With r²SCAN+rVV10, we obtain for cubic La₄Sn₃ in I-43d, #220 a magnetization M of 0.0 Bohr magnetons per atom. With r²SCAN+rVV10, we obtain for rock-salt lanthanum monosulphide a magnetization M of 0.0 Bohr magnetons per atom. With DFT-r2SCAN, we obtain for triclinic AgPbF₆ in P-1, #2 a shear modulus of 12 GPa and an E-modulus of 31 GPa. With DFT-r2SCAN, we obtain for the (110) surface of Ta2NbOs in Fm-3m a work function φ of 4.5 eV. With DFT-HSE06, we obtain for rhombohedral Lu₆WO₁₂ in R-3, #148 a calculated minimum direct band gap of 4.42 eV. With DFT-r2SCAN, we obtain for the (041) face of orthorhombic ScNi₄Si in Cmmm, #65 (non-spin-polarized) a work function φ of 4.3 eV. With r²SCAN+rVV10, we obtain for rhombohedral ordered MgTe₀.₂₅Se₀.₇₅ in R-3m, #166 a shear modulus of 44 GPa and an E-modulus of 106 GPa. With DFT-r2SCAN, we obtain for the (01-18) surface of Ti3MoC4 in R-3m a work function φ of 4.0 eV. With DFT-r2SCAN, we obtain for monoclinic Cu₄ZnAl in C2/m, #12 an average volume per atom of 12 Å^3/atom. Calculations on orthorhombic Sc(CH₃PO₃)F·H₂O in P2₁2₁2₁, #19 with DFT-r2SCAN yield a crystal density of 2.20 g/cm3, a ΔE vs. competing phases of 30 meV/atom and a cohesive energy (E_coh) of 4.81 eV per atom. With DFT-r2SCAN, we obtain for tetragonal ordered MgSe₀.₅S₀.₅ in P-4m2, #115 a crystal density of 2.71 g/cm3, a ΔE vs. competing phases of 26 meV/atom and a cohesive energy (E_coh) of 3.77 eV per atom. Calculations on orthorhombic ordered Mg₀.₇₅Zn₀.₂₅S in Pmn2₁, #31 with DFT-HSE06 yield a calculated minimum direct band gap of 4.29 eV. With DFT-r2SCAN, we obtain for the (331) face of orthorhombic Ta₃Al₂Si₄ in Fddd, #70 a surface energy of 2.1 J/m^2. Calculations on the (110) face of tetragonal LuNi₄As₂ in P4₂/mnm, #136 (non-spin-polarized) with DFT-r2SCAN yield a surface energy of 1.6 J/m^2. When CdGeP2 (I-42d) is measured, the band gap is 1.8 eV. Calculations on chalcopyrite cadmium germanium diphosphide with DFT-HSE06 yield a calculated bandgap of 1.7 eV. Calculations on the (10-10) surface of KLiSO4 in P31c with r²SCAN+rVV10 yield an ionization potential of 5.6 eV.